Simulation summary

At the HSE level, trigonal Ga₂AlAs₃ (P3m1) (+2.4% biaxial strain parallel to (0001)) shows a theoretical minimum vertical band gap of 1.089 eV.
According to r²SCAN, hexagonal ZrNbN₂ (P6̄m2) (under uniaxial strain of +4.5% in the [112̄0] direction) (remark: without LO-TO splitting) has a highest phonon wavenumber at q = 0 (without LO–TO splitting) of 636 1/cm.
According to GGA-PBEsol, rhombohedral Ti₂Si₃C₃Sn₂ (R3m) has a density of states within about 0.2 eV of the Fermi energy of 0.498 states/eV per atom.
According to LDA, orthorhombic TiNbSi₂ (Pmmm) (under uniaxial strain of +1.5% in the [010] direction) has a lowest zone-center optical phonon frequency (negative if imaginary) of -74.55 1/cm.
At the MACE-MPA-0 (machine-learned potential) level, In2Ga2AlP5 (R3m) shows a cell volume per atom of 23.1 Å³ per atom.
At the GLLB-SC level, orthorhombic W₃MoTe₈ (Pmm2) (+3% biaxial strain parallel to (010)) shows a hole effective mass mh* harmonically averaged over directions of 1.191 m0.
According to GFN1-xTB (tight binding), monoclinic NbW₃S₂Se₆ (Cm) (-0.8% biaxial strain parallel to (001)) has a cell volume per atom of 17.7 Å³ per atom.
At the GGA-PBE level, tetragonal K₂NaCl₃ (I4/mmm) (-3% (001) biaxial strain, out-of-plane dimension fixed) shows a mean nearest-neighbour (NN) spacing of 2.955 angstrom, a minimum first-shell coordination distance d_min of Na of 2.902 angstrom and a longest center-to-vertex distance in the Na coordination polyhedron of 3.005 angstrom.
According to GGA-PBEsol, hexagonal CoCuIn₂ (P6̄m2) (P = 9 GPa) has a cell volume per atom of 15.1 Å³ per atom.
Experimentally, Sb (Pm-3m) at ambient pressure has a volume of 31.55 Å³/atom (diffraction). According to r²SCAN, simple cubic Sb (P = 6 GPa) has a cell volume per atom of 27.0 Å³ per atom.
At the GGA-PBE level, monoclinic CsRbLi₄Cl₆ (C2/m) shows a unit-cell edge length a of 6.902 angstrom, a b of 12.58 angstrom, a unit cell dimension c of 6.899 angstrom, a mass density of 2.589 g/cc, a mean nearest-neighbour (NN) spacing of 2.584 angstrom and a conventional unit-cell parameter β of 100.7 °.
According to GGA-PBE, a 2D form of W₂MoS₆ (both in-plane lattice constants changed by -0.5%) has an electron affinity of 4.00 eV.